* monoclinic yttrium niobate: HSE06 cell parameter a 7.042 Å, unit-cell parameter b 10.97 Å, c lattice constant 5.070 Å; vs measured: a = 7.645, b = 10.999, c = 5.317 Å (structure refinement by Weitzel & Schröcke, on the paper's own axes)
* In4Ag3Ba (#123), aluminum substituting for indium, dopant: Al, 25%: r2SCAN cell parameter a 4.619 Å, c lattice constant 9.259 Å, average distance from the dopant site to its 4 nearest neighbors 2.767 Å, ΔV_atom/V_atom -4.120 %
* Mg2NaRbP2 (#99): r2SCAN cell parameter a 4.374 Å, c lattice constant 7.902 Å
* TaW8Mo3 (C2/m): r2SCAN cell parameter a 9.520 Å, unit-cell parameter b 4.489 Å, c lattice constant 9.521 Å
* TaHfC2 (#166), titanium substituting for tantalum, substituted fraction x = 1/7: r2SCAN cell parameter a 3.203 Å, c lattice constant 15.75 Å, average distance from the dopant site to its 6 nearest neighbors 2.236 Å, ΔV_atom/V_atom -0.432 %
* Ca3MgO4 (P4/mmm), N substituting for O (next to 6 Ca), 1 in 16: r2SCAN cell parameter a 3.351 Å, c lattice constant 9.282 Å, average distance from the dopant site to its 6 nearest neighbors 2.412 Å, ΔV_atom/V_atom 0.898 %
* AlCo2Si2 (#164), molybdenum substituting for aluminum, substituted fraction x = 1/6: r2SCAN cell parameter a 3.911 Å, c lattice constant 4.603 Å, average distance from the dopant site to its 6 nearest neighbors 2.376 Å, ΔV_atom/V_atom 1.367 %
* TiErGe, (001)-oriented film, ≈8-Å-thick layer: PBEsol cell parameter a 4.004 Å, average nearest-neighbor distance 2.784 Å, vertical distance between the top and bottom atoms 5.154 Å
* Sn4As3Se (#65): r2SCAN cell parameter a 8.210 Å, unit-cell parameter b 11.66 Å, c lattice constant 4.093 Å, crystal density 6.598 g cm⁻³, average nearest-neighbor distance 2.874 Å, mean Se–neighbor distance (6 nearest neighbors) 2.960 Å
* AgCuIn4 (Fmmm), Ni substituting for Cu, 1 in 4: r2SCAN cell parameter a 9.438 Å, unit-cell parameter b 9.419 Å, c lattice constant 11.34 Å, average distance from the dopant site to its 10 nearest neighbors 2.788 Å, ΔV_atom/V_atom -0.844 %
* In2ZnSr2 (#12), lithium substituting for zinc, substituted fraction x = 1/6: r2SCAN cell parameter a 11.84 Å, unit-cell parameter b 4.863 Å, c lattice constant 12.04 Å, average distance from the dopant site to its 4 nearest neighbors 2.929 Å, ΔV_atom/V_atom 0.875 %
* ordered Sc0.5Al0.5N (#99), calcium substituting for scandium (site 1 of 3), substituted fraction x = 1/12: r2SCAN cell parameter a 3.079 Å, c lattice constant 12.78 Å, average distance from the dopant site to its 6 nearest neighbors 2.243 Å, ΔV_atom/V_atom 1.163 %
* PbSn2Se2Te (P21): r2SCAN cell parameter a 6.444 Å, unit-cell parameter b 6.382 Å, c lattice constant 9.857 Å
* AlCu2Ti (#225), tin substituting for aluminum, substituted fraction x = 1/8: r2SCAN cell parameter a 6.012 Å, average distance from the dopant site to its 8 nearest neighbors 2.694 Å, ΔV_atom/V_atom 1.551 %
* SnGe6Si (R3m), C substituting for Ge (site 1 of 6), 1 in 24: r2SCAN cell parameter a 4.033 Å, c lattice constant 39.48 Å, average distance from the dopant site to its 4 nearest neighbors 2.127 Å, ΔV_atom/V_atom -3.328 %
* V2BeO6 (#5), nitrogen substituting for oxygen (site 3 of 3), dopant: N, 2.78%: r2SCAN cell parameter a 9.182 Å, unit-cell parameter b 3.670 Å, c lattice constant 6.299 Å, average distance from the dopant site to its 3 nearest neighbors 1.973 Å, ΔV_atom/V_atom 0.574 %
* ZrHfC (#156): r2SCAN cell parameter a 3.304 Å, c lattice constant 5.380 Å, crystal density 9.199 g cm⁻³, average nearest-neighbor distance 2.282 Å, shortest interatomic distance d_min 2.271 Å
* spinel cadmium aluminate: HSE06 cell parameter a 8.383 Å, crystal density 5.195 g cm⁻³, average nearest-neighbor distance 1.965 Å, mean Cd–neighbor distance (4 nearest neighbors) 2.110 Å
* α-silver gallium oxide (#166): HSE06 cell parameter a 3.002 Å, c lattice constant 18.57 Å; vs measured: a = 2.989, c = 18.534 Å (3-layer polytype, powder)
* Sc8C3NS3 (#166), indium substituting for scandium (6-fold site), substituted fraction x = 1/16: r2SCAN cell parameter a 6.817 Å, c lattice constant 17.63 Å, average distance from the dopant site to its 6 nearest neighbors 2.526 Å, ΔV_atom/V_atom 0.923 %
* hexagonal mercury(II) oxide, iridium substituting for mercury, dopant: Ir, 8.33%: r2SCAN+rVV10 cell parameter a 3.607 Å, c lattice constant 8.711 Å, average distance from the dopant site to its 2 nearest neighbors 1.955 Å, ΔV_atom/V_atom -0.541 %
* Rh3Nb (#221), platinum substituting for rhodium, dopant: Pt, 8.33%: r2SCAN cell parameter a 3.874 Å, average distance from the dopant site to its 12 nearest neighbors 2.755 Å, ΔV_atom/V_atom 0.610 %
* Co4Ag5Cu3 (P3m1), Fe substituting for Cu (site 3 of 3), 16.7% Fe: r2SCAN cell parameter a 2.714 Å, c lattice constant 26.19 Å, average distance from the dopant site to its 12 nearest neighbors 2.654 Å, ΔV_atom/V_atom 0.306 %
* Mn3NaO6 (#12): r2SCAN cell parameter a 4.901 Å, unit-cell parameter b 8.477 Å, c lattice constant 5.874 Å, crystal density 4.020 g cm⁻³, average nearest-neighbor distance 1.960 Å, conventional unit-cell parameter β 106.1 deg
* M'-yttrium tantalate: HSE06 cell parameter a 5.111 Å, unit-cell parameter b 5.475 Å, c lattice constant 5.291 Å, conventional unit-cell parameter β 96.51 deg; vs measured: a = 5.11, c = 5.292 Å (XRD, on the paper's own axes)
* antiperovskite InSc3N, cadmium substituting for indium, substituted fraction x = 1/7: r2SCAN cell parameter a 4.454 Å, average distance from the dopant site to its 12 nearest neighbors 3.141 Å, ΔV_atom/V_atom -0.036 %
* rutile iridium dioxide, tellurium substituting for iridium, substituted fraction x = 1/16: r2SCAN cell parameter a 4.508 Å, c lattice constant 3.165 Å, average distance from the dopant site to its 6 nearest neighbors 1.977 Å, ΔV_atom/V_atom 1.002 %
* ZnCuNiZr (#216), manganese substituting for nickel, substituted fraction x = 1/8: r2SCAN cell parameter a 6.135 Å, average distance from the dopant site to its 8 nearest neighbors 2.727 Å, ΔV_atom/V_atom 1.193 %
* Ta3AsP2 (P-6m2), S substituting for P, 1 in 8: r2SCAN cell parameter a 3.345 Å, c lattice constant 10.06 Å, average distance from the dopant site to its 6 nearest neighbors 2.538 Å, ΔV_atom/V_atom -0.290 %
* MgHg3Te4 (I-42m), Cd substituting for Hg (site 1 of 2), 1 in 12: r2SCAN cell parameter a 6.551 Å, c lattice constant 13.06 Å, average distance from the dopant site to its 4 nearest neighbors 2.838 Å, ΔV_atom/V_atom -0.038 %
* V4CP2N (#164), sulfur substituting for nitrogen, substituted fraction x = 1/4: r2SCAN cell parameter a 3.087 Å, c lattice constant 10.99 Å, average distance from the dopant site to its 6 nearest neighbors 2.399 Å, ΔV_atom/V_atom 3.413 %
* GaMn8Ti3 (#156), vanadium substituting for titanium (next to 1 Ga, 12 Mn and 3 Ti), substituted fraction x = 1/9: r2SCAN cell parameter a 4.668 Å, c lattice constant 7.705 Å, average distance from the dopant site to its 16 nearest neighbors 2.763 Å, ΔV_atom/V_atom -0.564 %